According to DFT-PBE, Ni4MgMnSn2 (space group P4/mmm) has a volume of 14 Å³/atom. At the SevenNet-0 (machine-learned potential) level, orthorhombic Ta2NbVN4 (space group Amm2, no. 38) shows a volume of 11 Å³/atom. According to PBE+D3(BJ), tetragonal Li3PS4 (space group I-42m, no. 121) has a volume of 19 Å³/atom. According to DFT-PBEsol, NiCu2Al (space group R-3m) has a volume of 12 Å³/atom. According to PBE+D3(BJ), tetragonal SnO has a volume of 18 Å³/atom. Experimentally, SnO (P4/nmm) has a volume of 17.46 Å³/atom (diffraction). According to PBE+U+D3(BJ)-ATM, tetragonal ordered HfSn0.5Si0.5O4 (space group I-4m2, no. 119) has a volume of 12 Å³/atom. According to PET-MAD-S 1.6 (machine-learned potential), rhombohedral GeSiCSn (space group R3m, no. 160) has a volume of 18 Å³/atom. According to MACE-MPA-0 (machine-learned potential), tetragonal Na2Li4MnCl8 (space group I4/mmm, no. 139) has a volume of 21 Å³/atom. At the DFT-PBEsol level, orthorhombic W2MoSi6 (space group C222, no. 21) shows a volume of 13 Å³/atom. At the DFT-PBE level, triclinic Ba4SnPb3S8 (space group P1, no. 1) shows a volume of 31 Å³/atom. At the rigid-ion Morse (force field) level, α-quartz GeO2 shows a volume of 17 Å³/atom. In the lab, it shows a volume of 13.54 Å³/atom (298 K, diffraction). According to DFT (r2SCAN), tetragonal ScTaO4 (space group I-4m2, no. 119) has a volume of 13 Å³/atom.